{"formula": "ZrCu3S4 (zirconium copper sulfide)", "sg": "No. 215", "xc": "r2SCAN+SOC", "volume [Å³ per atom]": 21.3}
{"formula": "HgZn4S5 (mercury zinc sulfide)", "sg": "No. 82", "xc": "PET-OMAD-S (machine-learned potential)", "volume [Å³ per atom]": 20.3}
{"formula": "Mo2CuRh", "sg": "P4/mmm", "case": "on the lattice of Mo2IrRh", "xc": "r2SCAN meta-GGA", "density of states within about 0.2 eV of the Fermi level [states/eV per atom]": 0.964, "mean Fermi velocity [10⁵ m/s]": 3.614, "Drude plasma energy (mean over directions) [eV]": 5.748, "Drude plasma energy (in the basal plane) [eV]": 5.927, "Drude plasma energy (along c) [eV]": 5.374, "resistivity times mean free path, ρλ (mean over directions) [10⁻¹⁶ Ω m²]": 7.444}
{"formula": "SrBi2O6 (strontium bismuth oxide)", "sg": "No. 162", "case": "external pressure of 3 GPa", "xc": "DFT (PBEsol)", "static permittivity": 11.4}
{"formula": "intermetallic Ti2CoPb", "sg": "No. 216", "xc": "WC", "net moment [μB per atom]": 0.73}
{"formula": "intermetallic HfTiMoPt", "sg": "No. 99", "xc": "DFT-LDA", "density of states within about 0.2 eV of the Fermi level [states/eV per atom]": 0.665, "mean Fermi velocity [10⁵ m/s]": 3.487}
{"formula": "RbK4CuO2S", "sg": "No. 123", "xc": "GW (G0W0 from PBEsol)", "calculated band gap [eV]": 2.62}
{"formula": "KLi2Cu3P2", "sg": "R-3m", "xc": "r2SCAN meta-GGA", "lowest optical phonon at the zone centre (negative if imaginary) [cm⁻¹]": 84.96}
{"formula": "zinc-blende GaN", "sg": "F-43m", "case": "+2.4% biaxial strain in the (110) plane, other dimensions held", "observed": "unstrained GaN (F-43m): highest zone-centre phonon = 552 cm⁻¹", "xc": "r2SCAN meta-GGA", "remark": "without LO-TO splitting", "top optical phonon [cm⁻¹]": 517}
{"formula": "intermetallic VMnIrPt", "sg": "No. 47", "xc": "MACE-MPA-0 (machine-learned potential)", "volume [Å³ per atom]": 14.0}
{"formula": "pseudobrookite-type magnesium dititanate", "observed": "band gap = 3.6 eV (298 K)", "xc": "HSE06 hybrid DFT", "calculated smallest direct gap [eV]": 4.587}
{"formula": "intermetallic Ca3MgCu2", "sg": "No. 123", "case": "-0.5% isotropic strain within the (100) plane", "xc": "DFT (PBEsol)", "lowest optical phonon at the zone centre (negative if imaginary) [cm⁻¹]": 72.05}
{"formula": "Ir2CuAl", "sg": "Fm-3m", "xc": "r2SCAN-L", "energy of formation [eV per atom]": -0.40}
{"formula": "Sr2K3TlO4 (strontium potassium thallium oxide)", "sg": "No. 8", "xc": "MACE-MPA-0+D3(BJ) (machine-learned potential)", "energy of formation [eV per atom]": -1.88}
{"formula": "B3N2As", "sg": "No. 21", "case": "using the B3N2P cell parameters", "xc": "HSE06 hybrid DFT", "calculated smallest direct gap [eV]": 1.508}
{"formula": "intermetallic NaSrBi", "sg": "No. 216", "xc": "HSE06 hybrid DFT", "calculated band gap [eV]": 1.40}
{"formula": "ZrTiCu2Si4", "sg": "P4mm", "xc": "r2SCAN meta-GGA", "resistivity at 300 K [μΩ cm]": 31.7}
{"formula": "silicon dioxide", "sg": "No. 1", "observed": "volume = 14.74 Å³/atom (diffraction)", "xc": "MACE-MPA-0 (machine-learned potential)", "volume [Å³ per atom]": 17.5}
{"formula": "InTa3B8", "sg": "P6/mmm", "xc": "HSE06 hybrid DFT", "remark": "without LO-TO splitting", "top optical phonon [cm⁻¹]": 864}
{"formula": "Mg2HfZrN4 (magnesium hafnium zirconium nitride)", "sg": "No. 10", "case": "+2.4% isotropic strain within the (010) plane", "xc": "PET-OMat-S (machine-learned potential)", "energy relative to the unstrained cell [meV/atom]": 16.21, "mean in-plane stress, positive in tension [GPa]": 9.208}
{"formula": "Ga3B2P3Sb2", "sg": "No. 160", "xc": "r2SCAN meta-GGA", "density of states within about 0.2 eV of the Fermi level [states/eV per atom]": 0.104}
{"formula": "intermetallic ZrMoZn4", "sg": "No. 216", "case": "+1% isotropic strain within the (111) plane", "xc": "PET-OMat-S (machine-learned potential)", "volume [Å³ per atom]": 15.5}
{"formula": "Ba2Au4ZnGaIn2", "sg": "No. 21", "case": "+2% isotropic strain within the (001) plane", "xc": "MACE-MPA-0 (machine-learned potential)", "remark": "without LO-TO splitting", "top optical phonon [cm⁻¹]": 132}
{"formula": "NaReCl6", "sg": "R-3", "xc": "r2SCAN meta-GGA", "remark": "doubtful: two programs disagree under PBEsol", "volume [Å³ per atom]": 27.4}